Computed values

Formula & Symmetry & System & Theory & Result & observed \\
\hline
Ge4SSe3 & Cm & - & r²SCAN+rVV10 & ρ 5.064 g cm⁻³; average nearest-neighbor distance ⟨dNN⟩ 2.491 Å; lattice parameter a 8.979 Å; length of lattice vector b 7.518 Å; c lattice constant 11.76 Å; β (conventional cell) 112.4 deg & - \\
orthorhombic ZnSb & Pbca, No. 61 & at 4 GPa & PET-OMat-S (machine-learned potential) & volume 23.5 Å3/atom & ZnSb (Pbca) at ambient pressure: volume = 24.41 Å³/atom (diffraction) \\